DFT results

formula & symmetry & system & lab value & method & remark & result \\
\hline
Pd₉InSn₂ & P4/mmm, #123 & - & - & SevenNet-0 (machine-learned potential) & - & G_Hill 37.99 GPa; modulus of elasticity (Hill average) 104.9 GPa; single-crystal elastic constant C11 180.5 GPa; single-crystal elastic constant C12 129.4 GPa; single-crystal elastic constant C13 129.4 GPa; single-crystal elastic constant C33 180.1 GPa \\
SnGe₂C₃Si₂ & P1, #1 & +2.4% biaxial strain in the (001) plane & - & HSE06 & - & distance from Si to its farthest first-shell neighbor 1.995 Å; out-of-plane strain ε⊥ for the (001) orientation -1.866 % \\
TaPd & P4/mmm & - & - & HSE06 & - & Debye temperature from elastic constants 303.0 K \\
ordered Hf₀.₂₅Zr₀.₇₅Se₃ & Cm, #8 & +1.5% uniaxial strain along [010] & - & r2SCAN & - & direction-averaged hole mass mh (harmonic mean) 0.680 m₀ \\
HgPb₃Se₂Te₂ & R3m, #160 & - & - & r²SCAN+rVV10 & doubtful: it includes the strain energy of another functional's geometry & formation energy -0.44 eV per atom \\
Ca2Ta2O7 & Fd-3m & - & volume = 12.67 Å³/atom (diffraction) & PBEsol & - & volume 12.9 Å³/atom \\
ScFeO₃ & R-3c, #167 & - & - & rSCAN & - & magnetic moment 1.00 Bohr magnetons per atom \\
D022 TaPd₃ & - & at 20 GPa & - & r2SCAN & - & mean density of states in a window of roughly ±0.2 eV centred on EF 0.315 states/eV per atom; average Fermi velocity 5.868 10⁵ m/s \\